| crystal | symmetry | system | theory | result | lab value |
|---|---|---|---|---|---|
| NaY2InSe4 | No. 12 | - | r²SCAN+rVV10 | formation energy from the elements -1.73 eV per atom | - |
| Cs3RbTe4 | No. 6 | - | r²SCAN+rVV10 | total magnetic moment per atom 0.00 Bohr magnetons per atom | - |
| CuCr2S4 | No. 14 | - | GGA-PBE | total magnetic moment per atom 0.73 Bohr magnetons per atom | CuCr2S4 (thiospinel, Fd-3m): saturation moment per atom 0.7143 μB |
| Zn3FeSe3S | No. 25 | transition: Néel | r²SCAN fit to orders, mean field | mean-field Néel temperature T_N from energy mapping 848 K | - |
| CsRbLiI3 | No. 63 | - | r²SCAN | formation energy from the elements -1.63 eV per atom | - |
| YCuS2 | No. 62 | - | r²SCAN | total magnetic moment per atom 0.00 Bohr magnetons per atom | - |
| Cs2CdI4 | I-42m | - | r²SCAN | total magnetic moment per atom 0.00 Bohr magnetons per atom | - |
| Ruddlesden–Popper SrGd2Fe2O7 | No. 136 | - | HSE | theoretical electronic band gap 3.85 eV | - |
| double perovskite Sr2CoIrO6 | No. 12 | - | r²SCAN+U | D_calc 7.04 g/cm^3; ΔE vs. competing phases -23 meV/atom | - |
| Mn5O8 | No. 12 | - | r²SCAN | D_calc 5.00 g/cm^3; ΔE vs. competing phases -11 meV/atom; cohesive energy of the solid 5.06 eV per atom | density 4.85 g/cm³ (monoclinic, 293 K) |
| Ca2TiSiO6 | No. 225 | - | r²SCAN | total magnetic moment per atom 0.00 Bohr magnetons per atom | - |
| TaW6Ge | No. 123 | nonmagnetic calculation | r²SCAN | modulus of rigidity (G) 121 GPa; Young's modulus E 317 GPa | - |